tetragonal intermetallic Pt$_2$IrIn (P4/mmm) by r2SCAN meta-GGA (remark: doubtful: it includes the strain energy of another functional's geometry) -> ΔE$_f$ -0.22 eV/atom
hexagonal zinc mercury selenide (ZnHgSe$_2$) (P$\bar{6}$m2) by PBE+D3(BJ) -> D$_{calc}$ 6.665 g cm⁻³, average nearest-neighbor distance 2.469 Å, lattice parameter a 4.131 Å, c-axis length 14.29 Å, avg. NN distance at the Zn site (3 neighbors) 2.465 Å
triclinic PbSi$_6$C (P1) by PET-OMat-S (machine-learned potential) -> incompressibility 86 GPa
orthorhombic SiGe (Pmma), -1.2% biaxial strain in the (100) plane by PW91 -> lowest zone-center optical phonon frequency (negative if imaginary) 95.95 1/cm
hexagonal InN (indium nitride) (P6$_3$/mmc) by GFN1-xTB (tight binding) -> volume 15.2 Å³ per atom [observed: InN (P63mc): volume = 15.39 Å³/atom (diffraction)]
trigonal InAlPAs (P3m1), -0.8% biaxial strain in the (0001) plane by GGA-PBE -> volume 24.6 Å³ per atom
InTe (P-6m2) by GW (G0W0@PBEsol) -> calculated minimum direct band gap 0.675 eV [observed: InTe (I4/mcm): band gap = 0.22 eV (polycrystal, optical absorption)]
As2Se3, sheet, +1.6% uniaxial strain along a shortest lattice vector, other dimensions held by HSE06@PBE -> calculated band gap E$_g$ 2.26 eV
CaCl2, sheet, +3% uniaxial strain in its plane, at right angles to a shortest lattice vector, other dimensions held by SevenNet-l3i5 (machine-learned potential) -> strain energy 3.128 meV/atom, 2D uniaxial stress σ (positive in tension) 0.665 N/m
GaAlN2 (Pmn21) by DFT-LDA -> calculated minimum direct band gap 3.081 eV
β-quartz silica by PBE+D3(BJ) -> calculated minimum direct band gap 5.757 eV [observed: SiO2 (P42/mnm): optical gap = 8.75 eV (single crystal, 290 K, optical absorption threshold)]
tetragonal strontium zirconium ruthenium oxide (Sr$_3$ZrRuO$_7$) (I4mm) by SevenNet-l3i5 (machine-learned potential) -> ΔE$_f$ -2.51 eV/atom
CuAu-ordered GaAlAs$_2$ (P$\bar{4}$m2) by DFT-LDA -> D$_{calc}$ 4.585 g cm⁻³, average nearest-neighbor distance 2.438 Å, lattice parameter a 3.984 Å, c-axis length 5.626 Å, avg. NN distance at the As site (4 neighbors) 2.438 Å
trigonal Al$_2$NP (P3m1), +2% biaxial strain in the (0001) plane by PBEsol+D3(BJ) -> strain energy 7.457 meV/atom, average in-plane stress (tensile positive) 4.074 GPa
monoclinic Ti$_4$GeCSn$_2$ (Pm) by GGA-PBE -> density of states within about 0.2 eV of the Fermi energy 0.718 states/eV per atom
alpha-cesium tin iodide by vdW-DF-cx -> incompressibility 18 GPa
tetrataenite (NiFe) by EAM (force field) -> volume 10.3 Å³ per atom [observed: volume = 11.49 Å³/atom (diffraction)]
CuO, sheet by GGA-PBE -> average nearest-neighbor distance 1.951 Å, out-of-plane distance between the outermost atoms 0.521 Å, lattice parameter a 3.866 Å, avg. NN distance at the Cu site (4 neighbors) 1.951 Å
monoclinic cobalt nickel silicide (CoNi$_3$Si$_4$) (Pm) by GGA-PBE -> volume 12.1 Å³ per atom
tetragonal intermetallic LaSc (P4/mmm) by GGA-PBEsol -> lowest zone-center optical phonon frequency (negative if imaginary) 158.2 1/cm
InGa3Al2As6 (Cm) by r2SCAN meta-GGA -> ΔE$_f$ -0.48 eV/atom
ReMo3S5Se3 (#156), biaxially strained by -1.6% in the (0001) plane by PBE+D3(BJ) -> strain component in the direction normal to (0001) 0.691 %
orthorhombic magnesium tin hydride (MgSnH$_3$) (Cmcm) by GGA-PBEsol -> D$_{calc}$ 4.034 g cm⁻³, average nearest-neighbor distance 2.015 Å, lattice parameter a 3.852 Å, b 12.86 Å, c-axis length 4.856 Å, avg. NN distance at the Sn site (7 neighbors) 2.298 Å
Y3Sc2InP6 (P3m1) by GGA-PBEsol -> C33 152.8 GPa, C44 50.43 GPa, ν$_{VRH}$ 0.273, polycrystalline longitudinal elastic wave velocity v$_l$ 6.024 km s⁻¹, S-wave velocity of the polycrystalline material 3.364 km s⁻¹, Θ$_D$ (elastic) 407.8 K
berndtite (tin disulfide) (P$\bar{3}$m1), +1% uniaxial strain along [1-100] by PBE+D3(BJ) -> strain energy 0.755 meV/atom, axial stress under uniaxial loading (tensile positive) 1.117 GPa
rhombohedral K$_2$ClBr (R$\bar{3}$m) by GGA-PBEsol -> lowest zone-center optical phonon frequency (negative if imaginary) 85.48 1/cm, ε$_∞$ (isotropic average) 2.508, polarization-averaged long-wavelength refractive index 1.584, refractive index difference n$_e$ − n$_o$ -0.003
rhombohedral SnSiGe$_2$ (R3m), +2% biaxial strain in the (0001) plane by GFN1-xTB (tight binding) -> volume 26.0 Å³ per atom
GeS (R3m) by GGA-PBEsol (remark: doubtful: it includes the strain energy of another functional's geometry) -> E − E$_{rocksalt}$ 0.08 meV/atom
orthorhombic Mg$_3$Sb$_2$As$_2$P$_2$ (Cmm2) by r2SCAN meta-GGA -> calculated band gap E$_g$ 0.00 eV
monoclinic Cd$_8$S$_4$Se$_3$Te (Pm), +2% uniaxial strain along [001] by GGA-PBE -> strain energy 1.984 meV/atom, axial stress under uniaxial loading (tensile positive) 1.127 GPa
trigonal scandium lutetium indium oxide (ScLuIn$_2$O$_6$) (P$\bar{3}$m1), at 5 GPa by PET-OMat-S (machine-learned potential) -> volume 13.2 Å³ per atom
CdO (F-43m) by SevenNet-0+D3(BJ) (machine-learned potential) -> Hill-averaged shear modulus G$_H$ 15.64 GPa, Young's modulus (Voigt–Reuss–Hill average) 44.51 GPa, C11 105.0 GPa, C12 91.14 GPa, C44 26.69 GPa